First-principles data

Crystal & Symmetry & Case & Method & Volume [Å³ per atom] & measured \\
\hline
rhombohedral LiBiO$_2$ & R$\bar{3}$m & - & r2SCAN meta-GGA & 13.4 & LiBiO2 (Ibam): volume 14.51 Å³/atom (diffraction) \\
YSc2N3 & Cmcm & -1.5% uniaxial strain along [010] & r2SCAN meta-GGA & 14.6 & - \\
rhombohedral KYS$_2$ & R$\bar{3}$m & +0.5% uniaxial strain along [11-20] & PET-OMat-S (machine-learned potential) & 26.3 & unstrained KYS2 (R-3m): volume 25.54 Å³/atom (293 K, diffraction) \\
zinc-blende AlAs & - & -3% uniaxial strain along [111] & DFT (PBEsol) & 22.5 & unstrained AlAs (F-43m): volume 22.67 Å³/atom (diffraction) \\
NbHfO4 & P-4m2 & at p = 5 GPa & SevenNet-0 (machine-learned potential) & 10.9 & - \\
tetragonal NaGdGa$_6$ & P4/mmm & -3% biaxial strain in the (110) plane & DFT (PBE) & 19.1 & - \\
Hf2NbTi2C5 & R3m & - & r2SCAN meta-GGA & 11.3 & - \\
rock-salt ZrN & - & - & PET-OMat-S (machine-learned potential) & 12.1 & volume 11.99 Å³/atom (diffraction) \\
orthorhombic K$_2$CuSb & Cmcm & -1% biaxial strain in the (001) plane & r2SCAN meta-GGA & 32.1 & - \\
hexagonal close-packed Ru & - & at 2 GPa & revTPSS & 13.4 & Ru (P63/mmc) at ambient pressure: volume 13.57 Å³/atom (diffraction) \\
hexagonal Cd$_2$Co$_{12}$Si$_7$ & P$\bar{6}$ & - & DFT (PBE) & 12.3 & - \\
rhombohedral Mg$_5$Zn$_2$O$_7$ & R$\bar{3}$m & - & MACE-MPA-0 (machine-learned potential) & 9.8 & - \\
hexagonal AlIn$_5$N$_6$ & P$\bar{6}$m2 & - & PET-OMat-S+D3(BJ) (machine-learned potential) & 18.9 & - \\
hexagonal ordered Hf$_{0.5}$Zr$_{0.5}$ & P$\bar{6}$m2 & +1% biaxial strain in the (0001) plane & DFT (PBE) & 23.2 & - \\
hexagonal NbMo$_2$C$_3$ & P$\bar{6}$2m & at 10 GPa & DFT (PBEsol) & 10.2 & - \\
epsilon-CoSi & - & - & SevenNet-l3i5 (machine-learned potential) & 10.9 & - \\